According to PET-OMAD-S (machine-learned potential), LuAlSn (Imma, #74) (remark: without LO-TO splitting) has a highest-frequency Γ mode without LO–TO splitting of 379 cm^-1. At the DFT-PBEsol level, Ta2NbC3 (I4/mmm, #139) shows a formation energy per atom of -0.67 eV per atom. At the PET-OMat-S (machine-learned potential) level, Pd5PtGeSi2 (Amm2) shows a compression modulus of 160 GPa. At the rev-vdW-DF2 level, Ge2Sc2Te5 (R3m, #160) (at 1 GPa) shows a dilatation ΔV/V of -2.995 %. According to DFT-PBE, Mg2InVO6 (Cc, #9) (+3% biaxial strain in the (001) plane, other dimensions held) has a calculated smallest valence-to-conduction band gap at the same k-point of 2.017 eV. At the GW (G0W0@PBE) level, Al2PAs (R3m, #160) (+4.5% biaxial strain in the (0001) plane) shows a calculated smallest valence-to-conduction band gap at the same k-point of 2.102 eV. According to revPBE, Sn5SSe2Te2 (Imm2) has a volume per atom of 30.5 Å3/atom. According to PBEsol+SOC, bcc In has a near-Fermi-level density of states (DOS, window half-width ≈ 0.2 eV) of 0.466 states/eV per atom, a mean Fermi velocity ⟨vF⟩ of 14.86 10⁵ m/s, an elastic stiffness constant C11 of 42.12 GPa, an elastic stiffness constant C12 of 44.71 GPa and an elastic stiffness constant C44 of 11.15 GPa. According to PBE+D3(BJ), Sb2S3 (C2/m, #12) has a formation energy per atom of -0.34 eV per atom. Experiment gives Sb2S3 (Pnma) a formation enthalpy of -157.7 kJ/mol (298 K). According to PET-OMat-S+D3(BJ) (machine-learned potential), SnSiGe2 (Cm, #8) (+1% uniaxial strain along [100]) has a volume per atom of 24.9 Å3/atom. According to DFT-PBEsol, YNbO4 (P2_1, #4) (-1% biaxial strain in the (001) plane) has a conduction-band effective mass of 1.48 m_0. At the DFT-r2SCAN level, simple cubic Sb (at 3 GPa) shows a lattice parameter a of 3.041 Å, a ρ_calc of 7.192 g/cc, a mean nearest-neighbour distance of 3.041 Å, a minimum first-shell coordination distance d_min of Sb of 3.041 Å and a longest Sb–X distance (X = first-shell neighbor) of 3.041 Å. Measurements on Sb (Pm-3m) at ambient pressure find a = 3.16 Å (diffraction). Measurements on Sb (grey, R-3m) at ambient pressure find a density of 6.68 g/cm³ (293 K).